MnFe$_3$C$_4$ in Pmm2 | HSE06 | density of states within about 0.2 eV of the Fermi level: 0.220 states/eV per atom
YAg2In2 in I4/mmm | v2-sregTM | density of states within about 0.2 eV of the Fermi level: 0.495 states/eV per atom
Ca2OsBiO6 in R-3, -3% biaxial strain in the (0001) plane | HSE12 (remark: doubtful: the result may have an error that comes from the set-up or the analysis) | onset of strong absorption (10 per μm): 3.124 eV | reflectance at 589 nm: 17.50 % | refractive index at 589 nm: 2.439 | extinction coefficient at 589 nm: 0.000 | refractive index at 193 nm: 1.984 | extinction coefficient at 193 nm: 0.988
FeGaI$_6$ in Cm, external pressure of 1 GPa | PBEsol0 | calculated band gap: 2.51 eV
RbKHgTe in F-43m | PBEsol | static dielectric constant: 14.5
NbAu2 in Fd-3m | WC | density of states within about 0.2 eV of the Fermi level: 1.756 states/eV per atom
MnCoSn2 in P6/mmm, spins parallel | PBEsol+SOC | net magnetic moment: 0.49 μB per atom
SnF$_4$ (tin(IV) fluoride) in C2/c, external pressure of 4 GPa | rVV10 | volume: 11.2 Å³ per atom [experimental value: SnF4 (I4/mmm) at ambient pressure: volume 13.01 Å³/atom (diffraction)]
SnAu$_2$F$_8$ in P-1 | LMBJ (remark: doubtful) | mean electron effective mass: 4.75 electron masses
OsTlBr$_6$ in R-3m, ε_[11-20] = +0.75%, uniaxial | SevenNet-0 (machine-learned potential) | energy relative to the unstrained cell: 0.023 meV/atom | uniaxial stress, positive in tension: 0.028 GPa
MgC$_2$ (magnesium acetylide) in P4$_2$/mnm | HSE06 | mean electron effective mass: 0.41 electron masses
Y$_4$AuAsSe$_2$ in P2/m | HSE06 | calculated band gap: 0.00 eV
AuCu3Te2 in I4_132 | r2SCAN+D3(BJ) (remark: doubtful: it includes the strain energy of another functional's geometry) | formation energy: 0.08 eV per atom
NaCl-type yttrium monotelluride | LDA (remark: without LO-TO splitting) | highest zone-center phonon frequency: 183 cm⁻¹
Zn2Co in C2/m | PBEsol (remark: doubtful: it relaxed to a cell whose proportions differ from the given one's by over 8%) | density of states within about 0.4 eV of the Fermi level: 0.820 states/eV per atom
Mn$_3$GeTe$_4$ in I-42m | HSE06 (remark: not the ground state) | formation energy: -0.47 eV per atom
ZrTiNi$_2$Si$_2$ in P-4m2 | HSE06 | elastic constant C33: 291.4 GPa | elastic constant C44: 98.27 GPa | Poisson's ratio (Hill average): 0.254 | longitudinal speed of sound in a polycrystal: 7.187 km/s | transverse speed of sound in a polycrystal: 4.125 km/s | elastic Debye temperature: 552.6 K
C$_8$O$_4$Te$_2$ in Pca2$_1$ | r2SCAN+D3(BJ) | mean electron effective mass: 2.10 electron masses
perovskite magnesium metagermanate | LDA | mean electron effective mass: 0.40 electron masses
InGa$_5$B$_2$P$_8$ in R3m, ε_[0001] = +0.8%, uniaxial | HSE06 | calculated band gap: 0.82 eV
Ca2PtAu in Amm2, +2.4% uniaxial strain along [100] | CHGNet 0.3.0 (machine-learned potential) (remark: without LO-TO splitting) | highest zone-center phonon frequency: 155 cm⁻¹
KTlZn$_2$Bi$_2$ in P-3m1 | SevenNet-l3i5 (machine-learned potential) | lowest optical phonon at the zone centre (negative if imaginary): 25.95 cm⁻¹
NbSiC2 in R3m | PET-OMat-S (machine-learned potential) | formation energy: 0.13 eV per atom
FeCo$_2$Ga$_4$ in I4/mmm, biaxially strained by -2.4% in the (001) plane | PBEsol | strain normal to the (001) plane: 3.247 %